At the r2SCAN level, GdNbC2 in P63/mmc shows a density of 8.26 g/cm³, a cohesive energy of 6.87 eV/atom and a states at Fermi level of 0.235 per eV per atom. According to r2SCAN+U, HgNi3SbO8 in R-3m (remark: the magnetic order is undecided) has a largest atomic moment of 1.06 μB, a magnetisation of 0.06 T, a size of the spin polarisation at Fermi level of 100 % and a lead of parallel spins over the best other order of -2 meV per magnetic atom. At the r2SCAN with spin-orbit coupling level, ZnMoN2 in P63mc shows a spin splitting at the valence edge in r2SCAN of 0.000 meV, a Rashba coefficient of the valence edge in r2SCAN of 0.05 eV Å, a spin splitting at the conduction edge in r2SCAN of 47 meV and a valley splitting of the valence edge in r2SCAN of 0.000 meV. At the r2SCAN level, Fe4Li3Se4 in Cmm2 shows a largest atomic moment of 3.07 μB, a magnetisation of 0.00 T, a size of the spin polarisation at Fermi level of 0.0 % and a lead of parallel spins over the best other order of -23 meV per magnetic atom. According to r2SCAN+rVV10, MnCrTe2I in Pnma has a largest atomic moment of 4.42 μB, a magnetisation of 0.67 T and a lead of parallel spins over the best other order of 6.8 meV per magnetic atom. At the r2SCAN+U level, Ti2Al2Na2O7 in P1 shows a volume of 11.6 Å³/atom. According to r2SCAN+U, Mo2AlCsO8 in P-3m1 has a formation energy of -2.36 eV/atom. At the PBE level, MgDyLaBaSe2S3 in Cmc21 shows a formation energy of -1.93 eV/atom. According to r2SCAN, Hf2HgS in R-3m has a bulk modulus of 128 GPa. According to AFQMC on cohesion (with the RPA's size correction), PbGeAs2O8 in C2/m has a cohesive energy by AFQMC of 4.47 eV per atom and a share of the cohesive energy that comes from correlation of 51 %. At the PBE level, NaBF4 in C2221 shows a volume of 21.7 Å³/atom. Experiment gives NaBF4 (Cmcm) a volume of 12.11 Å³/atom (diffraction). According to PBE, RuTa5B4 in Pmmn has a volume of 12.3 Å³/atom. At the r2SCAN+U level, MnTiCl5 in P2/c shows a formation energy of -1.78 eV/atom. According to r2SCAN+rVV10, AlHSe in P21/c has a formation energy of -0.57 eV/atom. At the r2SCAN level, Sn2KAs2 in P63/mmc shows a magnetic moment of 0.00 μB/atom. According to r2SCAN+U, Mo5Li4F19 in C2/m (remark: the magnetic order is undecided) has a magnetic moment of 0.00 μB/atom. According to PBE, cubic antiperovskite AuK3O has a volume of 30.1 Å³/atom. Experimentally, it has a volume of 28.78 Å³/atom (diffraction). At the r2SCAN level, FeLaLiTe3 in Cmcm shows a formation energy of -1.00 eV/atom. According to r2SCAN, Ni2LiTeO6 in Pc has a volume of 10.2 Å³/atom. According to r2SCAN+rVV10, EuBa2O2I2 in I4/mmm has a formation energy of -2.56 eV/atom. At the r2SCAN level, CuBaF4 in Cmc21 shows a largest atomic moment of 0.74 μB, a magnetisation of 0.00 T and a lead of parallel spins over the best other order of -32 meV per magnetic atom. At the r2SCAN level, CoMgSr2O6 in Fm-3m shows a formation energy of -2.17 eV/atom. At the r2SCAN level, Mo3W3Lu4O24 in P1 shows a magnetic moment of 0.00 μB/atom. At the PBE level, PbI2O6 in C2/c shows a volume of 18.5 Å³/atom.